Computed values

We ran PBEsol on Co2Pd2Ag5Sn3 in P3m1 and found that its volume per atom is 16.5 Å³ per atom.
We ran PBEsol on the neutral point defect Cu_{i} in BiMn2SbO6 in R3 (30-atom simulation cell) and found that its net magnetic moment of the simulation cell (spin only) is 25 Bohr magnetons and its largest atomic spin magnetic moment is 3.972 Bohr magnetons.
We ran optB88-vdW on the neutral point defect v_{Ti} in TiMoTe4 in P-6m2 (24-atom simulation cell) and found that its electronic density of states near the Fermi level (within about 0.4 eV) is 0.373 states/eV per atom.
We ran EAM (force field) on Co3Cu in P-6m2 and found that its incompressibility is 164 GPa.
We ran vdW-DF-C09 on a (0 0 1)-oriented surface of W2MoSi6 in C222 (6.6 Å thin film) (remark: doubtful: it includes the strain energy of another functional's geometry) and found that its surface energy per unit area is 2.59 J m-2.
When the point defect Sn_{In} in InGa3Se3S in P3m1 (1/4 substitution) is calculated with PBE+D3(BJ), the calculated largest energy gap near the Fermi level is 0.220 eV and the calculated occupied-unoccupied gap is 0.000 eV.
When the (001) surface of ε-Ti2N in P42/mnm (7.6 Å film) is calculated with PBE, the surface energy per unit area is 2.68 J m-2.
When the point defect Ge_{Sn} in Fe3Sn in P63/mmc (1/6 substitution) is calculated with r²SCAN+rVV10, the electronic density of states near the Fermi level (within about 0.4 eV) is 0.516 states/eV per atom, the spin polarisation near the Fermi level is -24.75 %, the net magnetic moment of the simulation cell (spin only) is 45.05 Bohr magnetons and the largest atomic spin magnetic moment is 2.617 Bohr magnetons.
We ran LDA on the point defect In_{Cd} (site 6 of 6) in Cd3SSeTe in P3m1 (1/18 substitution) (remark: doubtful: the moment doesn't fit the electron count, so bands are partly filled on this k-mesh) and found that its net magnetic moment of the simulation cell (spin only) is 0.580 Bohr magnetons and its largest atomic spin magnetic moment is 0.148 Bohr magnetons.
When a (1 0 0)-oriented surface of ZrTiN in Pmn21 (6.4 Å thin film) is calculated with PET-OMat-S (machine-learned potential), the surface energy per unit area is 2.07 J m-2.
We ran PW91 on the point defect Ag_{Si} (site 1 of 2) in GeSi3O8 in Immm (1/9 substitution) (remark: doubtful: the moment doesn't fit the electron count, so bands are partly filled on this k-mesh) and found that its net magnetic moment of the simulation cell (spin only) is 0.500 Bohr magnetons and its largest atomic spin magnetic moment is 0.200 Bohr magnetons.
When a (10-10)-oriented surface of Sc2VN3 in P-3m1 (7.9 Å thin film) is calculated with LDA, the workfunction is 3.16 eV.
We ran LDA on Nb2W2S5TeSe2 in Pm (remark: doubtful: it includes the strain energy of another functional's geometry) and found that its formation energy referenced to the Pm phases of Nb2W2S5Se3 and Nb2W2S5Te3 is -8.621 meV/atom.
We ran PET-MAD-S 1.6 (machine-learned potential) on the (010) surface of Mo2C in Pbcn (9.1 Å film) and found that its surface energy per unit area is 3.10 J m-2.
We ran HSE06 on CdP4 (cadmium tetraphosphide) in P21/c (remark: doubtful: the step to a band edge, which was taken from another method's bands, may not hold here) and found that its calculated band gap E_g is 0.86 eV. In the lab, CdP4 (P21/c) shows a band gap of 0.91 eV.
We ran HSE03 on Al2PAs in R3m and found that its calculated direct band gap is 2.710 eV.
We ran WC on a (0 1 0)-oriented surface of cerussite (lead(II) carbonate) (5.2 Å thin film) and found that its surface energy per unit area is 0.51 J m-2.
When a (1 1 0)-oriented surface of FeAl (iron monoaluminide) in Pm-3m (6.1 Å thin film) is calculated with PBE, the average nearest-neighbor distance ⟨d_NN⟩ is 2.486 angstrom, the height difference between the highest and lowest nuclei in the film is 4.338 angstrom and the shortest interatomic distance is 2.472 angstrom.
We ran MACE-MPA-0 (machine-learned potential) on YTaO4 in P21 and found that its formation energy per atom is -3.35 eV per atom. In the lab, YTaO4 (M' monoclinic, P2/c) shows a formation enthalpy of -2067 kJ/mol (powder, 298 K, oxide melt solution calorimetry with literature oxide enthalpies).
When the neutral point defect Li_{i} in Li8PbO6 (octalithium plumbate) in R-3 (30-atom simulation cell) is calculated with PBEsol (remark: doubtful), the net magnetic moment of the simulation cell (spin only) is 0.123 Bohr magnetons and the largest atomic spin magnetic moment is 0.031 Bohr magnetons.
When a (1 0 1)-oriented surface of Bi2O2Se (bismuth oxyselenide) in I4/mmm (11.1 Å thin film) is calculated with PBEsol, the ionization potential (IP) is 4.60 eV. Experiment gives Bi2O2Se (I4/mmm) an ionisation energy of 5.1 eV (n-type, valence band level).
We ran HSE06 on a freestanding sheet of ZrSnS2Se2 in Pm (1-layer slab) (remark: doubtful) and found that its E_vac − E_CBM is 6.16 eV.
We ran MACE-MPA-0 (machine-learned potential) on a (1 0 0)-oriented surface of PtNi6 in C2/m (5.0 Å thin film) and found that its surface energy per unit area is 2.48 J m-2.
When a (101)-oriented slab of NiFe (thickness ~8 Å, Pt replacing the outermost Fe atoms) is calculated with PBE, the average nearest-neighbor distance ⟨d_NN⟩ is 2.505 angstrom, the z_max − z_min of the atomic positions is 6.411 angstrom and the substituent–host nearest-neighbor distance in the film is 2.522 angstrom.